Cu2Al2Se3S [C2] | TASK | calculated band gap: 2.49 eV
orthorhombic calcium hafnate | evGW0 | calculated band gap: 7.23 eV
SmRhSn [P-62m] | r2SCAN (remark: 4f levels left out) | calculated band gap: 0.00 eV
CsAs5S8 [Cm] | an optimally tuned hybrid with spin-orbit coupling | calculated band gap: 1.18 eV
Li7NbO6 [R3] | r2SCANh | calculated band gap: 5.19 eV
defect chalcopyrite zinc thiogallate [I-4] | an optimally tuned hybrid with spin-orbit coupling | calculated band gap: 4.04 eV
CuAu-ordered GaAlN2 | DD-RSH-CAM with spin-orbit coupling | calculated band gap: 4.80 eV
VMnB3 [Cmcm] | r2SCAN | calculated band gap: 0.00 eV
LiBi4Nb3O14 [C2/c] | HSE06 | calculated band gap: 3.90 eV [experimental value: band gap 3.0 eV]
Zn2Ga2O5 [R3m] | HSE06 | calculated band gap: 3.00 eV
6H-perovskite Ba3MgSb2O9 | r2SCANh | calculated band gap: 4.82 eV
HgCdTeSe [I212121] | evGW0 | calculated band gap: 0.61 eV
Cd4ZnS5 [R3m] | HSE06 | calculated band gap: 2.20 eV
Pb2Ti3O8 [P2_1/m] | r2SCANh | calculated band gap: 3.42 eV
MgCd2S3 [Cmc2_1] | HSE06 | calculated band gap: 2.99 eV
LaNb7O19 [P321] | HSE06 | calculated band gap: 3.62 eV
Hf2CN [R-3m] | r2SCAN | calculated band gap: 0.00 eV
Pb4Hf3TeO13 [R3m] | HSE06 | calculated band gap: 2.51 eV
PtZn3 [I4/mmm] | r2SCAN | calculated band gap: 0.00 eV
beta-HfMo2O8 [C2/c] | HSE06 | calculated band gap: 4.44 eV
BiIn3S6 [P2_1/m] | HSE06 | calculated band gap: 2.67 eV
Cu2Ga2TeSe3 [C2] | DD-r2SCANH with spin-orbit coupling | calculated band gap: 1.10 eV
LiCaAlN2 [P2_1/c] | HSE06 | calculated band gap: 4.02 eV
zinc cyanamide [I-4m2] | DD-RSH-CAM with spin-orbit coupling | calculated band gap: 5.70 eV [experimental value: ZnCN2 (I-42d): band gap 4.32 eV (indirect gap)]